## C12H8AgN5O3 in C2, pressure: 3 GPa
CHGNet 0.3.0+D3(BJ) (machine-learned potential) results
volume per atom: 9.1 Å³ per atom
measured: C12H8AgN5O3 (C2) at ambient pressure: volume 11.46 Å³/atom (293 K, diffraction)

## calcium copper oxide CaCu2O3 in Pmmn
DFT-PBEsol results
average DOS within approximately ±0.4 eV of the Fermi level: 0.282 states/eV per atom

## VWMn4 in P-3m1
DFT-HSE06 results
volume per atom: 11.6 Å³ per atom

## Cs3H2F in P-3m1
PET-MAD-S 1.6 (machine-learned potential) results
remark: without LO-TO splitting
highest phonon wavenumber at q = 0 (without LO–TO splitting): 737 cm^-1

## GeAs2Te4 in R-3m
DFT-HSE06 results
calculated smallest direct gap: 0.482 eV

## Sn10SSeTe8 in C2/m
SOGGA11 results
calculated E_gap: 0.00 eV

## magnesium titanium oxide Mg6TiO8 in Fm-3m, +1% strain applied along the [001] axis
DFT-HSE06 results
lowest Γ-point phonon frequency excluding acoustic modes (imaginary reported as negative): 187.1 cm^-1

## Ir-Co-Rh-Al compound IrCoRhAl4 in Amm2, -2% (001) biaxial strain
DFT-r2SCAN results
volume per atom: 13.7 Å³ per atom